DFT results

Sn4Ta4C5Ge3 (space group No. 156) was studied in PBE, where its D(E) averaged from about 0.4 eV below to about 0.4 eV above EF equals 0.545 states/eV per atom. SrInVO4 (space group No. 107) was studied in r2SCAN (remark: doubtful: the cells may be in different spin or electronic states, so their differences needn't come from the stated change), where its V/N equals 13.1 Å³/atom. GaAlAsSb (space group R3m) (+2.4% biaxial strain in the (0001) plane, other dimensions held) was studied in PBEsol, where its strain energy per atom equals 12.02 meV per atom and its half-trace of the in-plane stress tensor (compression negative) equals 2.997 GPa. Within r2SCAN, PtCu2Al3 (space group No. 42) is found to have a V/N of 14.0 Å³/atom. SrIn2TiO6 (space group No. 155) was studied in BLYP (remark: doubtful), where its mh* (harmonic average over directions) equals 2.241 m_e. NiCo2Si (space group No. 225) was studied in PBEsol, where its D_calc equals 8.227 g/cm3, its average nearest-neighbor distance equals 2.376 Å, its lattice parameter a equals 5.487 Å and its ⟨dNN⟩ (Ni site, 8-fold coordination) equals 2.376 Å. ThRu2 (space group No. 227) was studied in r2SCAN, where its V/N equals 18.5 Å³/atom. Experimentally, ThRu2 (Fd-3m) has a volume of 18.67 Å³/atom (diffraction). Fe7IrMnNi5 (space group No. 99) was studied in r2SCAN, where its D(E) averaged from about 0.4 eV below to about 0.4 eV above EF equals 0.643 states/eV per atom, its spin polarisation near the Fermi level equals -28.54 % and its largest single-site spin moment (m_max) equals 3.013 Bohr magnetons.